DFT results

orthorhombic cadmium aluminate (CdAl2O4) (Pnma, no. 62) by r2SCAN -> average volume per atom 9.4 Å^3/atom
monoclinic CsLiGa2Te2S2 (C2/m, no. 12) by r²SCAN+rVV10 -> average volume per atom 29.2 Å^3/atom
monoclinic MgMn3Mo4O16 (Cm, no. 8) by r²SCAN+U -> average volume per atom 14.1 Å^3/atom
rhombohedral Sr2CuO2Cl (R-3m, no. 166) by r2SCAN -> K_0 56 GPa
Ba6NiBi2 (Amm2) by r2SCAN -> average volume per atom 42.6 Å^3/atom
cubic ordered Mg0.25Zn0.75Se (P-43m, no. 215) by r2SCAN -> calculated smallest direct gap 2.13 eV
triclinic Na12V4O15(O2) (P1, no. 1) by derived from HSE06, and from the study of self-trapping (r²SCAN, with the carrier's self-interaction removed), with any spin-orbit correction -> calculated bandgap with any SOC correction, minus the depth of the hole polaron level 2.17 eV
Zr3Ru2OsB3 (Amm2) by r2SCAN -> shear elastic modulus 150 GPa, Young's modulus E 372 GPa
SrCu2Si2 (I4/mmm), (101) surface by PBEsol -> surface energy σ 1.23 J m-2
ilmenite sodium niobium oxide by HSE06 -> average volume per atom 12.9 Å^3/atom; vs observed: volume = 12.83 Å³/atom (diffraction)
Hf4Zr4TlSi8Sb4Te4 (Cmmm) by r²SCAN+rVV10 -> average volume per atom 22.3 Å^3/atom
pyrite-type cadmium peroxide by HSE06 -> calculated bandgap 3.06 eV
orthorhombic Zn3BeTe4 (Pmn2_1, no. 31), N_Te by the study of a defect (r²SCAN+rVV10, against HSE06's band edges) -> E_form (mid-gap Fermi level, growth conditions favoring the defect) 2.39 eV
orthorhombic Rb2LiAlAs2 (Cmce, no. 64) by HSE06+D3 -> magnetic moment per atom 0.00 μ_B/atom
RbGa3Te4 (P2/m) by HSE06 -> calculated bandgap 1.23 eV
Ni3N (Cmmm), (010) surface by r2SCAN -> surface energy σ 0.83 J m-2